Simulation summary

* rhombohedral Ba4CeIr2O12 (space group R-3m, rhombohedral): HSE06 calculated minimum direct band gap 2.14 eV
* Ni2Pd7Sb (space group P4/nmm), (001) surface: r2SCAN surface energy γ 1.30 J/m2
* trigonal In2Pt2Te5 (space group P-3m1, trigonal): r2SCAN+rVV10 mass density 8.27 g/cm³, signed distance to the hull of all other phases (positive above) 39 meV atom⁻¹, E_coh per atom 3.76 eV/atom, density of states at the Fermi level 0.21 per eV per atom
* Cu2FeF6 (space group P21/c): r2SCAN+U largest atomic magnetic moment 3.45 Bohr magnetons, saturation magnetization 0.00 T, energy change from FM to the most stable non-FM ordering -15 meV per magnetic atom
* trigonal Ba2GaGe2K2 (space group P-3m1, trigonal): r2SCAN volume per atom 42.1 Å3/atom
* (201) tetragonal CaCuFeLaO5 surface (space group P4mm, tetragonal): r2SCAN+U (remark: may be polar) surface energy γ 1.13 J/m2
* MgGaAlSnAs4 (space group I-4): r2SCAN+rVV10 volume per atom 24.9 Å3/atom
* monoclinic BaPbSn (space group P2/m, monoclinic): r2SCAN+rVV10 net magnetic moment μ 0.00 Bohr magnetons per atom
* tetragonal Al6MnPd2 (space group I4/mmm, tetragonal), double counting: fixed, bands: pbesol, kelvin: 600: PBEsol+DMFT at 600 K with a fixed double counting, paramagnetic PM-state E_gap (DMFT) 0.0 eV, maximum single-axis long-lived local moment of the paramagnetic phase from DMFT 2.55 Bohr magnetons, maximum instantaneous local moment along a single axis (DMFT) 2.93 Bohr magnetons
* hexagonal CrS (chromium(II) sulfide) (space group P63/mmc, hexagonal), (112) surface plane: r2SCAN surface energy γ 0.62 J/m2
* monoclinic CPt4Ta3 (space group Pm, monoclinic): r2SCAN formation energy -0.71 eV/atom
* cubic BeCoFe2 (space group F-43m, cubic): r2SCAN net magnetic moment μ 1.59 Bohr magnetons per atom
* RuMoF6 (space group Imma): r2SCAN+U net magnetic moment μ 0.00 Bohr magnetons per atom
* triclinic NbO5Ru (space group P-1, triclinic): r2SCAN+rVV10 formation energy -1.96 eV/atom
* triclinic BaO6PdSc2 (space group P-1, triclinic): r2SCAN mass density 5.25 g/cm³, signed distance to the hull of all other phases (positive above) 79 meV atom⁻¹, E_coh per atom 5.81 eV/atom
* MnNi3 (space group P63/mmc): PBEsol net magnetic moment μ 1.11 Bohr magnetons per atom; vs experiment: MnNi3 (Pm-3m): saturation moment per atom 1.015 μB (ordered, annealed 3 weeks at 470 C, extrapolated to infinite field and 0 K, specific magnetization)
* monoclinic IrNiPdRuYZn (space group Cm, monoclinic): r2SCAN signed distance to the hull of all other phases (positive above) 75 meV atom⁻¹, E_coh per atom 5.10 eV/atom, density of states at the Fermi level 0.58 per eV per atom
* monoclinic Gd2Si2O7 (gadolinium pyrosilicate) (space group P21/c, monoclinic): r2SCAN bulk elastic modulus 113 GPa
* monoclinic MgS2Zn (space group P21/c, monoclinic): r2SCAN+rVV10 net magnetic moment μ 0.00 Bohr magnetons per atom
* triclinic AgF6Li2 (space group P-1, triclinic): r2SCAN formation energy -1.91 eV/atom
* Ta3V (space group Pmm2): r2SCAN (remark: the magnetic order is undecided) largest atomic magnetic moment 0.61 Bohr magnetons, saturation magnetization 0.01 T, Fermi-level spin polarization magnitude 6 %, energy change from FM to the most stable non-FM ordering 0.0 meV per magnetic atom
* monoclinic Al2AuS5Ti (space group Pm, monoclinic): r2SCAN+rVV10 volume per atom 19.2 Å3/atom
* monoclinic Ba2N4SiZn2 (space group C2/c, monoclinic): r2SCAN formation energy -0.77 eV/atom
* tetragonal Ge2LaMn2 (space group I4/mmm, tetragonal): r2SCAN bulk elastic modulus 79 GPa
* (11-20) trigonal CuGa2Mn3 surface (space group P-3m1, trigonal): r2SCAN vacuum work function 4.47 eV
* orthorhombic Al2Fe3Si4 (space group Cmcm, orthorhombic): r2SCAN volume per atom 12.2 Å3/atom; vs experiment: volume 12.81 Å³/atom (293 K, diffraction)
* tetragonal Fe2S8SiZn3 (space group P-4, tetragonal): r2SCAN formation energy -0.73 eV/atom
* tetragonal Al4LaRhSi2 (space group P4/mmm, tetragonal): r2SCAN bulk elastic modulus 106 GPa
* orthorhombic CGa3Mn3 (space group Pbcm, orthorhombic): PBEsol volume per atom 11.6 Å3/atom
* tetragonal Co13Cu5O24 (space group I-4m2, tetragonal): r2SCAN+U formation energy -1.13 eV/atom
* tetragonal AgRuV2 (space group P4/mmm, tetragonal): r2SCAN volume per atom 14.5 Å3/atom
* tetragonal Hf2O7W (space group P4/nmm, tetragonal): r2SCAN+rVV10 mass density 7.39 g/cm³, signed distance to the hull of all other phases (positive above) 294 meV atom⁻¹, E_coh per atom 7.13 eV/atom